DFT results

At the r²SCAN+rVV10 level, rhombohedral NaLuSe2 in R-3m shows a NN Lu–Se separation of 2.81 Å and a NN Na–Se separation of 2.98 Å.
According to r²SCAN, tetragonal Sr2Rh5InSi2 in P4/mbm has an average volume per atom of 17.6 Å³/atom.
At the r²SCAN level, orthorhombic Sc2GaB2 in Cmmm shows a bulk elastic modulus of 128 GPa.
When BeF2 (amorphous) is measured, the bulk modulus is 19 GPa (adiabatic). According to r²SCAN, β-quartz-type beryllium fluoride has a band-gap shift per unit pressure of 37.6 meV/GPa, a theoretical dE_g/d ln V of -2.66 eV, a theoretical volume deformation potential of the minimum direct band gap of -2.28 eV and a bulk modulus under hydrostatic loading of 70.7 GPa.
At the r²SCAN level, tetragonal Ca5Pd4Ag in P4/mmm (remark: metallic, and in good metals electrons carry most of the heat) shows a Pugh's ductility index (B/G) of 2.19, a longitudinal speed of sound of 4.05 km/s, a transverse acoustic velocity of 2.16 km/s, an average acoustic velocity of 2.41 km/s, a T_Debye of 255 K and an amorphous limit of the lattice thermal conductivity of 0.59 W/m-K.
At the r²SCAN level, CaLa2YRh in P4/mmm shows a colour parameter L* of 78, a CIELAB a* of 0.00, a CIELAB yellow-blue coordinate b* of 7 and a chroma in the CIE L*a*b* colour space of 7.
As measured, Cr2AlC (P63/mmc) has a bulk modulus of 166 GPa (compression in a diamond-anvil cell). At the r²SCAN level, Cr2AlC in R-3m shows a bulk elastic modulus of 146 GPa.
According to r²SCAN+rVV10, rhombohedral FrGeAt3 in R3m has an in-plane (ab) electron effective mass of 0.34 m_e and an electron effective mass along the c axis of 0.14 m_e.
According to r²SCAN+rVV10, BaSrCuTe3 in Cmcm has an interband contribution to ε_2 at 0.5 eV of 18, an interband contribution to ε_2 at 0.75 eV of 16, an interband contribution to ε_2 at 1 eV of 9.6, an interband contribution to ε_2 at 1.25 eV of 2.6, an interband contribution to ε_2 at 1.5 eV of 1.3 and an interband contribution to ε_2 at 2 eV of 0.51.
According to r²SCAN, tetragonal Ag2Au in I4/mmm has a formation energy of -0.05 eV/atom.
At the r²SCAN+U level, orthorhombic NiGaCrO4 in Imma shows a 3d-projected electron count per Ni site in the occupied bands of 8.2, a nickel 3d band centre (filled states only, valence band top at zero) of -2.92 eV, a 4s-projected electron count per Ga site in the occupied bands of 0.5, a gallium 4s band centre (filled states only, valence band top at zero) of -6.92 eV, a 4p-projected electron count per Ga site in the occupied bands of 0.8 and a gallium 4p band centre (filled states only, valence band top at zero) of -4.98 eV.
According to r²SCAN+rVV10, monoclinic K3Ac2NpTe6 in C2/m has a VB1–VB2 splitting in the spin channel of the VBM of 0.06 eV.
At the r²SCAN+rVV10 level, triclinic C12H10CoN8 in P-1 shows an electron effective mass for density of states calculations of 14 m_e, a CB effective density of states at room temperature of 1.3e+21 cm^-3, an energy offset of the next same-spin conduction band of 0.00 eV, a hole effective mass of 12 m_e, a m_h* (∥ layers) of 8.3 m_e and a valence band DOS mass of 9.4 m_e.
At the r²SCAN level, tetragonal Ba2Sr9Ca in P4/mmm shows a NN Sr–Ca separation of 4.21 Å, a nearest-neighbour spacing d(Sr–Sr) of 4.21 Å and a NN Ba–Sr separation of 4.34 Å.
At the r²SCAN level, La4GeSi3 in Cm shows an elastic stiffness constant C11 of 85.8 GPa, an elastic stiffness constant C12 of 40.8 GPa, an elastic stiffness constant C13 of 40.8 GPa, an elastic stiffness constant C22 of 116 GPa, an elastic stiffness constant C23 of 52.2 GPa and an elastic stiffness constant C33 of 134 GPa.
At the r²SCAN level, orthorhombic PrPt in Cmcm shows an average volume of praseodymium atoms by Bader partitioning of 20.5 Å^3 and an average volume of platinum atoms by Bader partitioning of 28.8 Å^3.